DFT results

ordered Mg0.75Zn0.25O (Pmm2), -1.5% biaxial strain in the (010) plane; HSE06@PBE; theoretical bandgap energy 3.8 eV
GeSe (P63mc); revTPSS; theoretical bandgap energy 0.9 eV; vs experimental value: GeSe (orthorhombic, Pnma): band gap 1.16 eV
ilmenite-type SnMnO3 (R-3); PBEsol+U; theoretical bandgap energy 0.8 eV
ordered In0.5GaAl0.5O3 (R3); HSE06@PBE; theoretical bandgap energy 4.4 eV
Si7C (P-43m), -3% biaxial strain in the (001) plane; PBEsol; theoretical bandgap energy 0.0 eV
β-Zn2V2O7 (C2/m), -3.6% uniaxial strain along [100], other dimensions held; GW (G₀W₀@PBE); theoretical bandgap energy 3.5 eV
KYCd2Cl8 (Cm); HSE06@PBE; theoretical bandgap energy 4.5 eV
AsZrN2Cl (I-4m2); r2SCAN (remark: doubtful: so small a gap may close between the k-points); theoretical bandgap energy 0.1 eV
VCuCl2F (C2/m), at 1.5 GPa; HSE06; theoretical bandgap energy 3.0 eV
BaPbLaPO6 (F-43m), +1% biaxial strain in the (001) plane; HSE06@PBE; theoretical bandgap energy 4.4 eV
K5SnAs3 (P21/c), -0.5% biaxial strain in the (001) plane; HSE06@PBE; theoretical bandgap energy 1.3 eV
aluminium nitride, +0.8% uniaxial strain along [11-20]; PBE; theoretical bandgap energy 4.1 eV; vs experimental value: unstrained AlN (P63mc): band gap 5.9 eV
caesium hexafluorosilicate (Fm-3m), at 5 GPa; HSE06@PBE; theoretical bandgap energy 10.2 eV
SrCeO3 (P3m1), -2% biaxial strain in the (0001) plane; PBEsol0; theoretical bandgap energy 4.4 eV
ordered NiSi0.25Ge0.75 (Pm), -2.4% biaxial strain in the (100) plane; PBEsol; theoretical bandgap energy 0.0 eV
MgZnO2 (R-3m), -0.8% uniaxial strain along [1-100]; rev-vdW-DF2; theoretical bandgap energy 2.4 eV; vs experimental value: MgZnO2 (alloy, P63mc): band gap 4.5 eV (film)
zinc-blende tin monocarbide; B3LYP; theoretical bandgap energy 1.8 eV
copper diphosphide (P21/c); LDA (VWN); theoretical bandgap energy 0.8 eV; vs experimental value: band gap 1.51 eV (optical absorption edge at room temperature)
InAl5P2As4 (Pmm2); PBE0@PBE; theoretical bandgap energy 2.5 eV
ordered SnTiS0.5Se3.5 (P3m1), +2.4% uniaxial strain along [11-20]; HSE06; theoretical bandgap energy 0.6 eV
Ni3Cu3Sn2 (P-6m2), +1.5% shear strain between [11-20] and [1-100]; PBEsol; theoretical bandgap energy 0.0 eV
GaAlO3 (Cm); PBEsol; theoretical bandgap energy 3.2 eV; vs experimental value: GaAlO3 (alloy, R-3c): band gap 6.45 eV (film, XPS energy-loss onset)
WSSe, two-dimensional (2D) nanosheet, +1% biaxial strain in its plane; HSE06; theoretical bandgap energy 2.0 eV
ordered In0.5Ga0.5S0.5Se0.5, two-dimensional (2D) nanosheet, +3% biaxial strain in its plane; r²SCAN+D4; theoretical bandgap energy 1.5 eV
ordered Cd0.5Zn0.5S0.5Se0.5 (P3m1), -0.8% uniaxial strain along [0001]; LDA; theoretical bandgap energy 0.5 eV; vs experimental value: Cd0.5Zn0.5S0.5Se0.5 (wurtzite, P63mc): band gap 2.45 eV (film, 300 K, optical transmission)
K6Si2O7 (P21/c); HSE03; theoretical bandgap energy 5.0 eV
Ba2TiNbS6 (P-3m1); WC; theoretical bandgap energy 0.0 eV
Tl4O3, sheet; HSE06@PBE; theoretical bandgap energy 1.5 eV
Ca2CdH6 (I4/mmm); HSEsol; theoretical bandgap energy 0.6 eV
ordered Cs0.5Na0.5PbBr3 (P4/mmm); r2SCAN; theoretical bandgap energy 2.0 eV
Sr2HfSnO6 (I4/m); LDA; theoretical bandgap energy 4.4 eV
wurtzite boron nitride; mBJ; theoretical bandgap energy 6.7 eV; vs experimental value: BN (hexagonal, P63/mmc): band gap 6.4 eV (approximate)